AM05 predicts that the (11-20) surface of InGaZnO4 (R3m) (5.0 Å film) has a valence band maximum below the vacuum level of 5.65 eV. GGA-PBE predicts that the (100) surface of AgCuS (Cmcm, No. 63) (7.8 Å thick film) has a valence band maximum below the vacuum level of 5.49 eV. r²SCAN+D3(BJ)+SOC gives the (110) surface of GaO<sub>4</sub>Ta (I4<sub>1</sub>/amd, No. 141) (9.1 Å thick film) a valence band maximum below the vacuum level of 7.92 eV. LDA gives the (010) surface of Al<sub>4</sub>AsPSb<sub>2</sub> (Cm, No. 8) (6.2 Å thick film) a valence band maximum below the vacuum level of 5.16 eV. PBE+D3(BJ) predicts that a sheet of BiSbSe2I2 (P21/m) (1 layer) has a valence band maximum below the vacuum level of 5.84 eV. RPBE predicts that the (110) surface of BN (F-43m, No. 216) (14.0 Å thick film) has a valence band maximum below the vacuum level of 6.56 eV. rev-vdW-DF2 predicts that a 2D slab of ordered GeS<sub>0.5</sub>Se<sub>0.5</sub> (Pmc2<sub>1</sub>, No. 26) (4-layer) (remark: doubtful) has a valence band maximum below the vacuum level of 4.48 eV. In the lab, GeS0.5Se0.5 (alloy, Pnma) shows an ionisation energy of 5.6 eV (XPS). GGA-PBEsol predicts that the (11-20) surface of AgAsBa (P6<sub>3</sub>/mmc, No. 194) (4.6 Å thick film) has a valence band maximum below the vacuum level of 3.45 eV. r²SCAN+rVV10 predicts that the (001) surface of HT-clinoenstatite MgO<sub>3</sub>Si (7.4 Å thick film) has a valence band maximum below the vacuum level of 6.18 eV. HSEsol gives the As<sub>Se</sub> defect (site 2 of 2) in a sheet of Al<sub>6</sub>SSe<sub>3</sub>Te<sub>2</sub> (1 of 9 replaced) (remark: doubtful) a valence band maximum below the vacuum level of 5.93 eV. HSE gives the (110) surface of zinc-blende Si<sub>0.5</sub>Ge<sub>0.5</sub> (H-passivated thin film, t = 6.0 Å) a valence band maximum below the vacuum level of 5.18 eV. GGA-PBE gives the (11-20) surface of Cd2SSe (R3m) (6.4 Å film) a valence band maximum below the vacuum level of 5.77 eV.